DFT results

chalcopyrite CuGaSe2 by r2SCAN -> cell parameter a 5.610 angstrom, c lattice constant 11.10 angstrom, mass density 5.536 g/cc, ⟨dNN⟩ 2.415 angstrom, average distance from Se to its 4 nearest neighbors 2.421 angstrom [experimental value: a = 5.618 Å, density 5.45 g/cm³ (chalcopyrite)]
Ba2 O6 Ta1 Ti1 (#225) by r2SCAN -> cell parameter a 8.100 angstrom, mass density 7.493 g/cc, ⟨dNN⟩ 2.189 angstrom